Simulation summary

Crystal	Symmetry	System	Theory	Remark	Magnetic moment [μB per atom]	observed
CoNi4Cu	P4/mmm	-	HSE	doubtful: the cells may be in different spin or electronic states, so their differences needn't come from the stated change	0.79	-
F6 Hg1 Mn1	C2/m	-	rev-vdW-DF2	-	0.38	-
Ge4 Mn1 Se5	I4	-	optPBE-vdW	-	0.50	-
Co3 Fe1	I4/mmm	(100) surface plane, d_slab = 8.7 Å	GGA-PBEsol	-	1.91	-
B1 CrN	-	(001) surface plane, d_slab = 6.1 Å	HSE	not the ground state	1.50	-
Co2 Ni2 Pt1	I4/mmm	(110) surface plane, d_slab = 7.3 Å	HSE03	doubtful: the run may have ended in a false, metastable or unconverged electronic or spin state	1.23	-
Li3 Ni2 O6 Sb1	C2/m	(010) surface plane, d_slab = 8.9 Å	LDA+U	-	0.33	-
Fe1 Pt2 V1	Pmmn	(100) surface plane, d_slab = 8.6 Å	GGA-PBEsol	doubtful	0.42	-
cubic double perovskite Sr2NiMoO6	-	-	AM05	-	0.20	-
C2 Mo1 Sc1	-	slab cut parallel to the (11-20) plane, thickness ≈ 8 Å, indices referred to the ordered cell, Hf substituted for the outermost Sc	GGA-PBEsol	-	0.07	-
F6 In1 Mn1 V1	P312	(11-20) surface plane, d_slab = 8.2 Å	PBEsol+U	-	0.78	-
Cs1 Cu1 F3	P4/mbm	-	GGA-PBEsol	-	0.04	-
Cu1 Fe1 Pd2	-	slab cut parallel to the (100) plane, film thickness ca. 8 Å, Miller indices {110} in the underlying tetragonal lattice, Ni substitution at the outermost Cu positions	HSE	doubtful: the cells may be in different spin or electronic states, so their differences needn't come from the stated change	1.10	-
Cd1 I4 V1	C2/m	freestanding sheet, 2-layer	r2SCAN+D3(BJ)	-	0.50	-
Ag1 Ba1 Cu1 Sb2	-	slab cut parallel to the (100) plane, thickness ≈ 7 Å, indices referred to the ordered cell, Co substituted for the outermost Cu	HSE	-	0.23	-
Al2 B2 Co1 Mn2	Cmmm	-	r2SCAN+rVV10	-	0.16	-
CoNi2Cu2Al5	P4mm	(110) surface, 4.1 Å film	r²SCAN	-	0.11	-
Co10 Ta5 V1	Immm	-	GGA-PBEsol	-	0.08	-
CoPd3	R-3m	(11-20) surface, 5.4 Å film	GAM	-	0.76	-
Ni1 Rh4 Ru1	Pm	-	MS-PBEl	-	0.18	-
Co8 Ta1	I4/mmm	(110) surface plane, d_slab = 10.6 Å	r2SCAN+rVV10	-	1.41	-
AgRh3Ni3Pt2	Cm	-	r2SCAN+rVV10	-	0.75	-
Co1 Ir2 Ru1	-	slab cut parallel to the (100) plane, ~8 Å thick ({110} of the parent tetragonal lattice)	HSE	-	1.02	-
Bi2 Fe1 O6 Sn1	P21/c	-	r²SCAN	-	0.40	-
Ag14 Co1 Ni1	Cmmm	-	GGA-PBEsol	-	0.09	-
Fe4 Ni1 Pt2	I4mm	-	r2SCAN-L	-	1.67	-
F8 Mg1 Ni3	R-3m	freestanding sheet, 1L nanosheet	rev-vdW-DF2	-	0.50	-
Co4 Fe5 Ni1	P4/m	-	TM	-	2.16	Co4 Fe5 Ni1 (alloy, Im-3m): saturation moment per atom = 2.126 μB (300 K, VSM saturation at room temperature)
Ag1 Co1	P3m1	(11-20) surface plane, d_slab = 6.7 Å	GGA-PBEsol	-	0.88	-
O1 V1	P4/nmm	(001) surface plane, d_slab = 13.4 Å	PBEsol+U	-	0.83	-
Ti2W2CrMoCo10	Imm2	-	GGA-PBEsol	-	0.14	-
fergusonite GdNbO4	-	-	HSE	-	1.17	-